According to TASK, rhombohedral KNaBeGeCl6 in R3 ((0001) plane strained biaxially by +2%) has a computed direct band gap of 5.820 eV.
At the DD-r2SCANH level, CO2 in P42/mnm (at 1 GPa) shows a computed E_g of 11.76 eV.
At the DFT (PBEsol) level, orthorhombic Ta-Pt-Ga compound TaPt6Ga in Amm2 shows a density of electronic states g(E) within roughly 0.4 eV on either side of the Fermi level of 0.326 states/eV per atom and an energy per atom referenced to the P4/mmm atomic arrangement of 7.267 meV atom⁻¹.
At the MACE-MPA-0 (machine-learned potential) level, tetragonal Ru-Co-Ga compound Ru3Co4Ga in P4/mmm shows a bulk modulus K of 215 GPa.
According to DFT (PBEsol), trigonal calcium tin telluride CaSn2Te3 in P-3m1 ((0001) plane strained biaxially by -2%) has an atomic volume of 30.8 Å3/atom.
According to MACE-MPA-0 (machine-learned potential), tetragonal Mn-Cu-Ni-Al compound MnCuNi2Al4 in P4/mmm has a G_H of 57.36 GPa, a Young's modulus (Voigt–Reuss–Hill average) of 149.0 GPa, a c11 of 239.2 GPa, a c12 of 47.51 GPa, a c13 of 111.7 GPa and a c33 of 123.4 GPa.
According to MS-PBEl, HfZr2Cu in P4/mmm (remark: doubtful) has a ⟨v_F⟩ of 2.927 10⁵ m/s.
According to AM05, tetragonal cobalt tungsten silicide Co2WSi3 in P-4m2 has an atomic volume of 13.3 Å3/atom.
At the hybrid DFT (HSE06) level, cubic Sr-Ir compound Sr2Ir in Fm-3m shows a density of electronic states g(E) within roughly 0.2 eV on either side of the Fermi level of 0.819 states/eV per atom and a ⟨v_F⟩ of 3.989 10⁵ m/s.
Measurements on C20H12N4S4 (C2/c) find a volume of 11.37 Å³/atom (293 K, diffraction). At the PET-OMat-S+D3(BJ) (machine-learned potential) level, monoclinic C20H12N4S4 in C2/c shows an atomic volume of 10.9 Å3/atom.
At the DFT (r2SCAN) level, trigonal B5AlP5As in P3m1 shows an atomic volume of 13.3 Å3/atom.
According to TM, VCr5Sn2 in P-4m2 has a density of electronic states g(E) within roughly 0.2 eV on either side of the Fermi level of 0.883 states/eV per atom.